Computed values

Task: estimate the HSE06, corrected for spin-orbit coupling result for galenobismutite (PbBi2S4) (remark: it relaxed far from the starting structure).
Answer: calculated electronic band gap 1.03 eV

Q: What does HSE06 with spin-orbit coupling give for chalcopyrite cadmium tin arsenide (on the r2SCAN+rVV10 structure)?
A: The calculated electronic band gap is 0.19 eV.
Experiment gives it a band gap of 0.26 eV (chalcopyrite).

Q: What does OFR2 give for half-Heusler TiPtSn (F-43m)?
A: The calculated electronic band gap is 0.92 eV.

Q: What does B3LYP give for chalcopyrite AgAlS2 (I-42d)?
A: The calculated electronic band gap is 3.36 eV.
Experimentally, it has a band gap of 3.13 eV (chalcopyrite).

Q: What does CAM-B3LYP give for CaSiN2 (Pbca) (on the r2SCAN structure)?
A: The calculated electronic band gap is 7.85 eV.
In the lab, it shows an optical gap of 4.5 eV (at an unstated temperature, by diffuse reflectance).

Task: estimate the G0W0 from PBE result for Na3MoO4Cl (P4/nmm) (on the r2SCAN structure).
Answer: calculated electronic band gap 7.36 eV

Q: What does B3LYP give for calciotantite (CaTa4O11) (on the r2SCAN structure)?
A: The calculated electronic band gap is 5.45 eV.
Measurements on it find a band gap of 4.5 eV (optical transmission).

Task: estimate the G0W0 from r2SCAN+U with spin-orbit coupling result for CrCl3 (C2/m) (on the r2SCAN+U+rVV10 structure).
Answer: calculated electronic band gap 4.33 eV
As measured, it has an optical gap of 3.1 eV (monoclinic layered, optical transmission).

Task: estimate the r2SCAN0 result for gamma-germanium(IV) nitride.
Answer: calculated electronic band gap 4.59 eV

Task: estimate the revTPSS result for defect chalcopyrite HgIn2Te4 (I-4).
Answer: calculated electronic band gap 0.70 eV
As measured, it has a band gap of 0.86 eV.

Task: estimate the HSE06+D3 result for sperrylite (platinum diarsenide).
Answer: calculated electronic band gap 0.91 eV
In the lab, it shows a band gap of 0.8 eV (polycrystal, thermal gap, approximate, sintered sample, from 700-1000 K data, resistivity vs temperature).

Q: What does HSE06 with spin-orbit coupling give for cotunnite (lead dichloride) (on the r2SCAN+rVV10 structure)?
A: The calculated electronic band gap is 4.14 eV.
In experiments on it, the band gap is 4.86 eV (orthorhombic, 5 K, from n=1 and n=2 excitons, assumed hydrogenic, exciton series).

Task: estimate the r2SCAN0 result for defect chalcopyrite CdGa2S4 (I-4) (on the r2SCAN structure).
Answer: calculated electronic band gap 4.28 eV
Experiment gives CdGa2S4 (I-4) a band gap of 3.44 eV (single crystal, photoelectric measurements).

Task: estimate the an optimally tuned hybrid with spin-orbit coupling result for Ba2YInTe5 (Cmc21) (on the r2SCAN+rVV10 structure).
Answer: calculated electronic band gap 1.63 eV
In the lab, it shows a band gap of 1.36 eV (powder, diffuse reflectance).

Task: estimate the hybrid DFT (HSE06) result for K2Ca(CO3)2 (R-3m).
Answer: calculated electronic band gap 6.17 eV

Q: What does DFT-PBE give for CsDyZnTe3 (Cmcm) (remark: 4f levels left out)?
A: The calculated electronic band gap is 1.38 eV.
In the lab, it shows a band gap of 2.12 eV (approximate value).

Task: estimate the G0W0 from HSE06 result for hexagonal cadmium selenide (on the r2SCAN+rVV10 structure).
Answer: calculated electronic band gap 2.05 eV
When CdSe (P63mc) is measured, the band gap is 1.8 eV (hexagonal).

Q: What does PBE0 give for permingeatite (Cu3SbSe4)?
A: The calculated electronic band gap is 0.89 eV.
In the lab, it shows a band gap of 0.29 eV (roughly, a direct gap, at room temperature, by diffuse reflectance, on a polycrystal).

Task: estimate the G0W0 from r2SCAN, plus r2SCAN's shift by spin-orbit coupling result for CsYHgSe3 (Cmcm) (on the r2SCAN+rVV10 structure).
Answer: calculated electronic band gap 2.74 eV
Experimentally, CsYHgSe3 (Cmcm) has an optical gap of 2.54 eV (orthorhombic, single crystal, (001) face).

Q: What does PBEsol with its own U and V give for spinel cadmium ferrite (Fd-3m) (on the r2SCAN+U structure)?
A: The calculated electronic band gap is 2.16 eV.
As measured, CdFe2O4 (Fd-3m) has a band gap of 2.3 eV (n-type electrode).

Task: estimate the PBE0 result for kesterite-type copper zinc tin sulfide (on the r2SCAN structure).
Answer: calculated electronic band gap 1.96 eV

Q: What does hybrid DFT (HSE06) give for In2Te3 (diindium tritelluride) (Imm2) (on the r2SCAN+rVV10 structure)?
A: The calculated electronic band gap is 0.93 eV.
When In2Te3 (F-43m) is measured, the band gap is 1.2 eV.

Task: estimate the G0W0 from HSE06 result for BiTeI (bismuth telluride iodide) (P3m1) (on the r2SCAN+rVV10 structure).
Answer: calculated electronic band gap 1.93 eV
Experimentally, it has an optical gap of 0.45 eV (295 K, indirect edge, includes energy of participating phonon, absorption edge).

Task: estimate the QSGW with the vertex result for rhombohedral BiI3 (R-3) (on the r2SCAN+rVV10 structure).
Answer: calculated electronic band gap 3.64 eV
As measured, BiI3 (R-3) has a band gap of 1.78 eV (rhombohedral, indirect).